Calculated properties

Task: estimate the SevenNet-0 (machine-learned potential) result for O8 Sc2 Ta1 V1 [Amm2].
Answer: bulk modulus 73 GPa

Q: What does r2SCAN give for Al5 Nb1 Ta2 [I4/mmm]?
A: The bulk modulus is 149 GPa.

Q: What does BEEF-vdW give for As3 Be4 Rb1 [P4/mmm]?
A: The bulk modulus is 45 GPa.

Task: estimate the PET-MAD-S 1.6 (machine-learned potential) result for Cd1 Cu2 Se2 Te2 Ti1 [Fmm2].
Answer: bulk modulus 58 GPa

Task: estimate the PET-MAD-S 1.6 (machine-learned potential) result for LaGaPBi [C2221].
Answer: bulk modulus 62 GPa

Task: estimate the PET-OMat-S (machine-learned potential) result for Co1 Rh1 Ru1 [Pmm2].
Answer: bulk modulus 189 GPa

Q: What does HSE06 give for Nb1 O2 [C2/m]?
A: The bulk modulus is 185 GPa.
In experiments on Nb1 O2 (distorted rutile (alpha), I41/a), the bulk modulus is 236 GPa (single crystal, ultrasonic measurements).

Task: estimate the MACE-MPA-0 (machine-learned potential) result for Ti2MnPt2CuMg2 [P-4m2].
Answer: bulk modulus 122 GPa

Task: estimate the PET-OMat-S (machine-learned potential) result for CuPbSiP3 [Cm].
Answer: bulk modulus 68 GPa

Task: estimate the HSE06 result for Al1 K1 Te2 [I4/mcm].
Answer: bulk modulus 19 GPa

Q: What does PET-OMat-S (machine-learned potential) give for CoFe2Se4 [C2/m]?
A: The bulk modulus is 72 GPa.

Q: What does PET-OMAD-S (machine-learned potential) give for In3 Pd1 Rh2 Y3 [P-62m]?
A: The bulk modulus is 99 GPa.

Q: What does MACE-MPA-0 (machine-learned potential) give for YZr8 [P6/mmm]?
A: The bulk modulus is 87 GPa.

Task: estimate the PBEsol result for Ba1 Mg1 Zn2 [R3m].
Answer: bulk modulus 32 GPa

Q: What does WC give for As1 F1 Se1 [P63mc]?
A: The bulk modulus is 34 GPa.

Task: estimate the PET-OMat-S (machine-learned potential) result for Au5Li [P-62m].
Answer: bulk modulus 108 GPa